At the r2SCAN+rVV10 level, TiTa2Mo in Immm, No. 71 shows a ratio of the second-greatest to the greatest of the three principal plasma energies of 0.80, a share of sunlight that a flat surface absorbs of 36 %, a transmittance of daylight through a film 10 nm thick of 26 %, a plasmonic quality −ε1/ε2 at 633 nm of 0.27, a reflectance at 633 nm of 58 % and a contrast of the reflectance between polarisations at 633 nm of 6 points.
According to HSE06, calcium plumbate in Pbam, No. 55 has a computed band gap of 2.8 eV. Experiment gives it an optical gap of 2.94 eV (from a Tauc plot, at an unstated temperature, by diffuse reflectance, on a powder).
At the r2SCAN, for the best-conducting or the mean polarisation level, Fe5Co4 in I4/mmm, No. 139 (remark: above a zero of ε1 at 2.41 eV that is too damped to count) shows an energy of the lowest plasmon for the best-conducting or the mean polarisation of 6.97 eV.
At the AMSET (on r2SCAN's bands) level, Mg3ZnS4 in P-43m, No. 215 shows a mobility of electrons in the photodiode of 161.9 cm²/(V s) and a mobility of holes in the photodiode of 12.1 cm²/(V s).
According to r2SCAN, Sr3CrS5 (21-30) in P6_3/mcm, No. 193 has a surface energy of 0.6 J/m².
According to r2SCAN, CuGa3P2Se2 (001) in P-4m2, No. 115 has an ionization potential of 5.9 eV.
According to r2SCAN+DMFT at 600 K with a fixed double counting, paramagnetic, from the conductivity under 0.5 eV, hexagonal Fe3Ge (double counting: fixed, kelvin: 600, wavelength: 555) has a plasma energy of the conductivity under 0.5 eV by DMFT of 4.35 eV.
At the Boltzmann equation in r2SCAN+rVV10 level, zinc blende beryllium polonide shows a share of the lattice thermal conductivity that is tunnelling between modes at 300 K by the Boltzmann equation in r2SCAN of 0.00 %, a ratio of the best direction's lattice thermal conductivity to the worst's at 300 K by the Boltzmann equation in r2SCAN of 1.00, a lattice thermal conductivity in its worst direction at 300 K by the Boltzmann equation in r2SCAN of 53.77 W/(m K), a mean width of the phonons, as a share of their frequency, at 300 K by the Boltzmann equation in r2SCAN of 0.50 % and a mean lattice thermal conductivity in r2SCAN with dispersion forces at 300 K of 53.77 W/(m K).
According to r2SCAN, La2In3Ge3 in Cm, No. 8 (NM calculation) has a formation energy of -0.5 eV per atom.
According to HSE06, SrHfP2 in R-3m, No. 166 has a computed band gap of 0.0 eV.
According to HSE06, MgAlCrO4 in Imma has a computed band gap of 5.2 eV.
At the phonons alone in r2SCAN, at 300 K level, Sc3PS2 in Immm, No. 71 shows a mean free path of electrons at 300 K in r2SCAN, with any correction for spin-orbit coupling of 6.9 nm and a phonon-limited resistivity at 300 K in r2SCAN, with any correction for spin-orbit coupling of 18.79 μΩ cm.
According to r2SCAN+rVV10, ZnIn3AsSe4 (001) in P1, No. 1 has a surface energy of 0.6 J/m².
According to r2SCAN+U, Fe2O(PO4) in C2/c, No. 15 (remark: without LO-TO splitting) has a highest zone-center phonon frequency of 1081 cm⁻¹.
According to r2SCAN, Mo2B3 in Cmcm has a density of 7.97 g/cm³, an energy above competing phases of 89 meV/atom, a cohesive energy of 6.36 eV/atom and a states at Fermi level of 0.39 per eV per atom.
According to r2SCAN, Rh2SnAs in P-6m2, No. 187 has a net magnetic moment of 0.0 μB per atom.
According to HSE06, K2Sb4S7 in C2/c, No. 15 has a highest vibration at Γ, without the longitudinal shift, in HSE06 of 353 cm⁻¹, a scattering efficiency of the strongest Raman line between 150 and 450 cm⁻¹ in HSE06 of 1427.2 10⁻⁹ per cm and steradian, a scattering efficiency of all the Raman lines between 150 and 450 cm⁻¹, longitudinal ones aside, in HSE06 of 3832.7 10⁻⁹ per cm and steradian, a share of the strongest Raman line between 150 and 450 cm⁻¹ in the spectrum's area, in HSE06 of 17 % and a strongest Raman line between 150 and 450 cm⁻¹ in HSE06 of 340 cm⁻¹.
At the r2SCAN level, CaTh4Bi5 in Immm, No. 71 shows a computed band gap of 0.0 eV.
According to HSEsol, In2GeTe in I-42d, No. 122 has a volume of 32 Å³ per atom.
According to r2SCAN, Y3Bi2Te in Immm, No. 71 has a volume of 31 Å³ per atom.
According to HSE06, In3AsP2 in Imm2, No. 44 has a computed least direct gap of 0.98 eV.
At the HSE06 level, La3B2N3 in P2/m, No. 10 shows a computed band gap of 0.0 eV.
According to phonons alone in r2SCAN, at 300 K, Ca2Ir3Al9 in Cmcm, No. 63 has a mean free path of electrons at 300 K in r2SCAN of 7.7 nm.
At the r2SCAN level, SmNi2Ge2 in I4/mmm (spin-orbit: if heavy) shows a logarithmic mean energy of the phonons that couple of 11.9 meV, a London penetration depth without defects in r2SCAN, with any correction for spin-orbit coupling of 49 nm, a coherence length without defects in r2SCAN, with any correction for spin-orbit coupling of 728 nm and a product of λ and the phonons' mean square energy in r2SCAN, with any correction for spin-orbit coupling of 115 meV².
According to perturbation theory (r2SCAN), GeSi2S6 in C2/c has an electronic permittivity, as AMSET was given it of 5.4.
At the Boltzmann equation in r2SCAN+U level, LiTi(HAsO4)(AsO4) in Pc (temperature: 300) shows a mean lattice thermal conductivity in r2SCAN+U at 300 K of 1.74 W/(m K), a lattice thermal conductivity in its worst direction at 300 K by the Boltzmann equation in r2SCAN+U of 1.54 W/(m K), a ratio of the best direction's lattice thermal conductivity to the worst's at 300 K by the Boltzmann equation in r2SCAN+U of 1.34, a mean width of the phonons, as a share of their frequency, at 300 K by the Boltzmann equation in r2SCAN+U of 5.50 % and a share of the lattice thermal conductivity that is tunnelling between modes at 300 K by the Boltzmann equation in r2SCAN+U of 44.00 %.
According to r2SCAN, Cu2CdGeTeS3 in Cm, No. 8 has a shear modulus of 27 GPa and a Young's modulus of 71 GPa.
According to r2SCAN with independent particles and HSE06's gap, at long wavelengths, calcium stannate in Pnma, No. 62 has a long-wave birefringence by independent particles of 0.011 and a long-wave refractive index by independent particles of 1.91.
At the r2SCAN level, Er4UC4 in C2/m, No. 12 shows a shear modulus of 75 GPa and a Young's modulus of 187 GPa.
At the r2SCAN level, Co7Pt3 in C2/m shows a ratio of the second-greatest to the greatest of the three principal plasma energies of 0.97, a share of sunlight that a flat surface absorbs of 29 %, a transmittance of daylight through a film 10 nm thick of 19 %, a plasmonic quality −ε1/ε2 at 633 nm of 0.48, a reflectance at 633 nm of 67 % and a contrast of the reflectance between polarisations at 633 nm of 2 points.
At the Boltzmann equation in PBEsol level, Ta2O5 in Pmmn (temperature: 300, grain: 20) shows a mean lattice thermal conductivity at 300 K by the Boltzmann equation in PBEsol of 9.66 W/(m K), a lattice thermal conductivity in its worst direction at 300 K by the Boltzmann equation in PBEsol of 4.25 W/(m K), a ratio of the best direction's lattice thermal conductivity to the worst's at 300 K by the Boltzmann equation in PBEsol of 3.84, a mean width of the phonons, as a share of their frequency, at 300 K by the Boltzmann equation in PBEsol of 3.22 %, a share of the lattice thermal conductivity that is tunnelling between modes at 300 K by the Boltzmann equation in PBEsol of 5.90 % and a mean lattice thermal conductivity in grains of 20 nm at 300 K by the Boltzmann equation in PBEsol of 6.02 W/(m K). Experiment gives Ta2O5 (phase not stated) a thermal conductivity of 0.12 W/(m K) (cross-plane, 0.5-2.0 um sputtered film on silicon).
According to r2SCAN, gadolinium titanium tantalate in P312, No. 149 has a density of 7.00 g/cm³, an energy above competing phases of 41 meV/atom and a cohesive energy of 7.17 eV/atom.